Calculated properties

1. YCd2SbO6 (space group R3): HSE volume 13.1 Å³/atom
2. V3Te (space group Pm-3n): GGA-PBEsol volume 14.3 Å³/atom
3. ZnAlAsTe (space group R3m): PET-OMat-S (machine-learned potential) volume 26.3 Å³/atom
4. B2 NiMn, +1.5% uniaxial strain along [001]: MEAM (force field) volume 11.6 Å³/atom; vs experiment: unstrained NiMn (Pm-3m): volume 13.23 Å³/atom (diffraction)
5. ZnCN₂ (zinc cyanamide) (space group R-3m): r²SCAN volume 10.6 Å³/atom; vs experiment: ZnCN2 (I-42d): volume 13.16 Å³/atom (293 K, diffraction)
6. In₂Ga₃P₄As (space group R3m): LDA volume 22.2 Å³/atom
7. Sb₂Al₂PAs₃ (space group R3m): LDA volume 25.8 Å³/atom
8. SrTaNO2 (space group I4cm): r²SCAN volume 13.2 Å³/atom